Computed values

1. ThP2S6 in P42/m, no. 84: r2SCAN+rVV10 volume 26.2 Å³ per atom
2. Ba5In2O2 in C2/m: r2SCAN+rVV10 volume 34.1 Å³ per atom
3. LaIrAs in I41md, no. 109: DFT (r2SCAN) volume 22.2 Å³ per atom
4. Fe2O3 in Pna21, no. 33: r2SCAN+U volume 10.7 Å³ per atom [measured: volume = 10.56 Å³/atom (diffraction)]
5. rock-salt YS in Fm-3m, no. 225: DFT (r2SCAN) volume 21.1 Å³ per atom [measured: volume = 20.65 Å³/atom (diffraction)]
6. Hg2TeO3 in Pma2, no. 28: r2SCAN+rVV10 volume 19.4 Å³ per atom [measured: volume = 19.69 Å³/atom (diffraction)]
7. ThPS in P4/nmm, no. 129: DFT (r2SCAN) volume 21.6 Å³ per atom
8. LaAs2 in Cc, no. 9: DFT (r2SCAN) volume 25.6 Å³ per atom [measured: volume = 24.90 Å³/atom (295 K, diffraction)]